Simulation summary

Bi2Ca2SeSr2 (I4/mmm) was studied in WC, where its formation energy from the elements equals -1.2 eV atom⁻¹.

Within PBEsol, C3Mo2Zr4 (P3m1) is found to have an atomic volume of 15 Å³ per atom.

Within B3PW91, GaAl3P3As (Pm) is found to have a calculated Eg^dir of 2.582 eV.

Within r2SCAN, LiAg2SbSe4 (P-42m) is found to have an arithmetic mean of the Voigt and Reuss shear moduli of 4.30 GPa, an E_Hill of 11.32 GPa, an elastic stiffness coefficient c11 of 19.62 GPa, an elastic stiffness coefficient c12 of 9.00 GPa and an elastic stiffness coefficient c13 of 4.48 GPa.

CrF4Li2 (C2/m) was studied in r2SCAN, where its largest local spin magnetic moment μ_spin equals 3.717 Bohr magnetons.

tantalum disulfide (Fmm2) was studied in rev-vdW-DF2, where its atomic volume equals 20 Å³ per atom. When TaS2 (P63/mmc) is measured, the volume is 19.18 Å³/atom (diffraction).

Al6CoCuPt4 (I4/mmm) (+0.5% (001) biaxial strain) was studied in PET-OMAD-S (machine-learned potential), where its atomic volume equals 14 Å³ per atom.

Cu2HgPbS3Se (Cc) was studied in PET-OMAD-S (machine-learned potential), where its bulk modulus B equals 61 GPa.

O8SbTi3Zn2 (R-3m) (+1% (10-10) biaxial strain) was studied in MACE-MPA-0 (machine-learned potential), where its E_strain equals 1.319 meV atom⁻¹ and its half-trace of the in-plane stress tensor (compression negative) equals 1.755 GPa.

Within PBEsol, LaMnNSi (P4/nmm) (ε_[001] = -1.2%, uniaxial) is found to have a cell parameter a of 3.785 Å, a cell parameter along the c axis of 8.457 Å, a calculated density of 6.468 g/cm3, a ⟨dNN⟩ of 2.079 Å, a minimum distance from Si to its nearest neighbors of 1.778 Å and a longest Si–X distance (X = first-shell neighbor) of 1.778 Å.

CoNbTaTi (F-43m) was studied in PBEsol, where its bulk modulus B equals 189 GPa.

Within OFR2, ordered TaSi0.5Ge1.5 (C2) is found to have an electronic DOS in a window of about ±0.2 eV centered on the Fermi energy of 0.289 states/eV per atom.

TaTi2O6 (P-31m) (P-31m order with 33% unlike pairs) was studied in PBEsol (remark: doubtful), where its formation energy from the elements equals -2.9 eV atom⁻¹.

BaNb4O6 (P4/mmm) was studied in r2SCAN, where its electronic DOS in a window of about ±0.4 eV centered on the Fermi energy equals 0.231 states/eV per atom.

Within HSE06, AgCd2AlS4 (Ama2) is found to have an energy relative to the I-42m ordering of 67.09 meV atom⁻¹.

ordered In0.2Al0.8P0.8As0.2 (I-4) was studied in PBEsol, where its elastic stiffness coefficient c13 equals 61.25 GPa, its elastic stiffness coefficient c33 equals 117.2 GPa, its elastic stiffness coefficient c44 equals 54.45 GPa, its Poisson's ratio (Voigt–Reuss–Hill average) equals 0.278, its Vickers hardness HV from an empirical formula equals 6.275 GPa and its polycrystalline longitudinal sound velocity equals 6.489 km s⁻¹.

NiVO4 (Imma) (+2.4% biaxial strain in the (001) plane) was studied in HSE06, where its net magnetic moment μ equals 0.2 μB per atom.

Within PET-MAD-S 1.6 (machine-learned potential), H4SrTi (R-3m) (at a pressure of 4 GPa) (remark: without LO-TO splitting) is found to have a highest optical phonon frequency at Γ of 1456 cm^-1.

AlCo5IrMo (Amm2) (-1.5% (100) biaxial strain) was studied in LDA (remark: doubtful: the average over energy may be far from the value at the Fermi level itself, and can even change the other way), where its electronic DOS in a window of about ±0.2 eV centered on the Fermi energy equals 1.214 states/eV per atom.

hexagonal close-packed ruthenium (-0.8% (0001) biaxial strain) was studied in MS-PBEl, where its atomic volume equals 13 Å³ per atom. Experimentally, unstrained Ru (P63/mmc) has a volume of 13.55 Å³/atom (diffraction).

Within PBEsol+DMFT, AlCo2Cu5 (R-3m) (+1.5% [0001] uniaxial strain, lateral dimensions fixed) is found to have a largest local d moment surviving at long times in the paramagnet of 0.994 Bohr magnetons, a largest equal-time local magnetic moment of any d shell of 1.658 Bohr magnetons and a ratio of the quasiparticle effective mass to the band mass of 2.662.

C6Cl4O2 (P21/c) was studied in r²SCAN+D3(BJ) (remark: doubtful), where its directionally averaged hole effective mass (harmonic mean) equals 2.656 m_0.

Within rev-vdW-DF2, MoS4Se4Ti3 (P3m1) is found to have a formation energy from the elements of -1.1 eV atom⁻¹.

Al8CoPt2Ru5 (I4/mmm) (-2% (100) biaxial strain) was studied in r2SCAN, where its electronic DOS in a window of about ±0.4 eV centered on the Fermi energy equals 0.443 states/eV per atom, its E_strain equals 15.66 meV atom⁻¹ and its half-trace of the in-plane stress tensor (compression negative) equals -9.734 GPa.